## beta-silicon nitride(0001) surface (P6<sub>3</sub>/m), 7.3 Å thick
WC results
computed E<sub>g</sub>^dir: 1.771 eV
measured: bulk Si3N4 (γ, spinel, Fd-3m): band gap = 5.05 eV

## monoclinic ordered Hf<sub>0.5</sub>Zr<sub>0.5</sub>O<sub>2</sub>(010) surface (P2<sub>1</sub>/m), 5.4 Å thick
HSE06@PBE results
computed E<sub>g</sub>^dir: 4.947 eV

## tetragonal AgCuIn<sub>2</sub>S<sub>4</sub>(100) surface (I-4), 5.6 Å thick
HSE results
computed E<sub>g</sub>^dir: 1.718 eV

## rock-salt PbTe (Fm-3m), (001) surface, 9.7 Å film
HSE results
computed E<sub>g</sub>^dir: 1.194 eV
measured: bulk PbTe (rocksalt, Fm-3m): smallest direct gap = 0.32 eV (300 K)

## trigonal Ga<sub>3</sub>PAsSb(11-20) surface (P3m1), 8.1 Å thick
GGA-PBEsol results
computed E<sub>g</sub>^dir: 1.193 eV

## wulfenite (PbMoO4) (I41/a), (001) surface, 12.0 Å film
GGA-PBEsol results
computed E<sub>g</sub>^dir: 2.596 eV

## WMoTe4 (Pmma), sheet, 3 layers
GGA-PBEsol results
computed E<sub>g</sub>^dir: 0.915 eV

## Y2ScAlO6 (P-6m2), (11-20) surface, 3.5 Å film
WC results
computed E<sub>g</sub>^dir: 3.832 eV

## rhombohedral ordered Mg<sub>0.4</sub>Zn<sub>0.6</sub>Te(010) surface (R3m), 6.6 Å thick
r²SCAN+D4 results
computed E<sub>g</sub>^dir: 2.572 eV

## rhombohedral scandium aluminate(11-20) surface (R3c), 7.6 Å thick
GGA-PBEsol results
computed E<sub>g</sub>^dir: 3.718 eV

## monoclinic W<sub>2</sub>MoS<sub>4</sub>Se<sub>2</sub> (Cm)
HSE06@PBE results
computed E<sub>g</sub>^dir: 2.063 eV

## orthorhombic LiBiSeTe(100) surface (Pmn2<sub>1</sub>), 4.5 Å thick
optB88-vdW results
computed E<sub>g</sub>^dir: 1.244 eV

## orthorhombic zirconia(100) surface (Pca2<sub>1</sub>), 13.3 Å thick
r²SCAN results
computed E<sub>g</sub>^dir: 4.051 eV
measured: bulk ZrO2 (monoclinic, P21/c): smallest direct gap = 5.3 eV (electron energy loss spectroscopy)

## rhombohedral lithium niobate (R3c)
GGA-PBEsol results
computed E<sub>g</sub>^dir: 3.500 eV
measured: smallest direct gap = 3.8 eV (single crystal, optical absorption)

## orthorhombic TaNbO<sub>5</sub>(100) surface (Pmn2<sub>1</sub>), 9.6 Å thick
HSE06@PBE results
computed E<sub>g</sub>^dir: 4.191 eV

## orthorhombic copper germanium selenide(100) surface, 10.1 Å thick
r²SCAN results
remark: doubtful: the gap is so narrow that the bands may be crossed or inverted
computed E<sub>g</sub>^dir: 0.084 eV
measured: bulk Cu2GeSe3 (Imm2): band gap = 0.8 eV (thermal gap)